{"compound": "YMgCo2Ni2", "space_group": "Imm2", "method": "r2SCAN meta-GGA", "formation energy from the elements [eV atom⁻¹]": -0.19}
{"compound": "MoMnSi", "space_group": "Amm2", "method": "r2SCAN meta-GGA", "average volume per atom [A^3/atom]": 12.7}
{"compound": "ThMn2AsN", "space_group": "Cmcm", "method": "r2SCAN+rVV10", "formation energy from the elements [eV atom⁻¹]": -1.09}
{"compound": "ordered K0.5Li0.5F", "space_group": "P4/nmm", "method": "r2SCAN meta-GGA", "crystallographic density D_x [g cm⁻³]": 2.66, "E_hull (compound itself excluded from the hull) [meV atom⁻¹]": 7, "crystal binding energy relative to isolated atoms [eV atom⁻¹]": 4.08}
{"compound": "LaPdHg2", "space_group": "Cmcm", "method": "DFT (PBE)", "average volume per atom [A^3/atom]": 23.8}
{"compound": "Hf3Co4Cu2Al3", "space_group": "P3m1", "method": "r2SCAN meta-GGA", "magnetization M [μB/atom]": 0.12}
{"compound": "β-KSiH3", "method": "r2SCAN meta-GGA", "formation energy from the elements [eV atom⁻¹]": -0.19}
{"compound": "AgBeBO3", "space_group": "P1", "method": "r2SCAN+rVV10", "K_0 [GPa]": 98}
{"compound": "PbCuO2", "space_group": "Imma", "method": "r2SCAN meta-GGA", "average volume per atom [A^3/atom]": 14.2}
{"compound": "Sc2CoIr5B2", "space_group": "P4/mbm", "system": "double counting: fixed, kelvin: 600", "method": "PBEsol+DMFT at 600 K with a fixed double counting", "proportion of states on the magnetic ions at the poorer edge of the DMFT band gap, defined as 0 if the gap is absent or set by a broad band [%]": 0.0}
{"compound": "V2F9", "space_group": "P1", "method": "r2SCANh", "largest local moment [μB]": 0.68, "magnetization [T]": 0.08, "energy by which FM order is favored over the best competing order [meV per magnetic atom]": 0.0}
{"compound": "Rb2AgNbSe4", "space_group": "Fddd", "measured": "volume 32.20 Å³/atom (diffraction)", "method": "DFT (PBE)", "average volume per atom [A^3/atom]": 34.3}
{"compound": "La2VMoO6", "space_group": "P21/c", "method": "r2SCAN+U+rVV10", "remark": "the magnetic order is undecided", "largest local moment [μB]": 1.63, "magnetization [T]": 0.09, "energy by which FM order is favored over the best competing order [meV per magnetic atom]": -41}
{"compound": "K2Ni2VS4", "space_group": "P42/mcm", "method": "r2SCAN meta-GGA", "remark": "the magnetic order is undecided", "largest local moment [μB]": 0.52, "magnetization [T]": 0.06, "absolute spin polarisation at the Fermi level [%]": 99}
{"compound": "TiFeBe2Ge", "space_group": "I4/mmm", "method": "r2SCAN meta-GGA", "magnetization M [μB/atom]": 0.48}
{"compound": "ordered Sr0.5Ca0.5Cu2S2", "space_group": "P-3m1", "method": "r2SCAN meta-GGA", "average volume per atom [A^3/atom]": 17.8}